RuCoCuAl [P4mm], +6.75% shear strain between [001] and [110]
functional: rMS-RPBEl
net magnetic moment μ: 0.47 μB/atom

iron gallium sulfide (Fe2Ga2S5) [P-3m1, No. 164]
functional: DFT (LDA)
remark: not the ground state
net magnetic moment μ: 0.00 μB/atom

tantalum vanadium molybdenum oxide (TaV2MoO6) [R3, No. 146]
functional: DFT (r2SCAN)
remark: doubtful: the cells may differ in a second way, such as a distortion that only some of them made, so their differences needn't come from the stated change
net magnetic moment μ: 0.49 μB/atom

Fe2Pt [P-3m1], at 20 GPa
functional: hybrid DFT (HSE06)
net magnetic moment μ: 2.26 μB/atom

Ti6CrMn5 intermetallic [Cmmm, No. 65]
functional: DFT (r2SCAN)
remark: doubtful
net magnetic moment μ: 0.57 μB/atom

calcium nickel fluoride (CaNiF5) [Immm, No. 71]
functional: DFT (r2SCAN)
net magnetic moment μ: 0.00 μB/atom

Ni12In2AlGa intermetallic [I4/mmm, No. 139]
functional: TM
net magnetic moment μ: 0.20 μB/atom

NbCoPb [P-62m]
functional: DFT (r2SCAN)
net magnetic moment μ: 0.38 μB/atom

FeCoNi [Pnma]
functional: DFT-PBEsol
net magnetic moment μ: 1.54 μB/atom
observed: Fe0.333Co0.333Ni0.333 (alloy, Fm-3m): saturation moment per atom 1.702 μB (5 K, SQUID magnetometry)

URuGa5 intermetallic [P4/mmm, No. 123]
functional: DFT (r2SCAN)
remark: not the ground state
net magnetic moment μ: 0.33 μB/atom

Fe3CoMnNi [P4mm], -0.8% biaxial strain in the (001) plane
functional: DFT-PBEsol
net magnetic moment μ: 1.80 μB/atom

magnesium zinc vanadium oxide (MgZnV2O6) [Amm2, No. 38], ++− spin pattern
functional: GAM
net magnetic moment μ: 0.07 μB/atom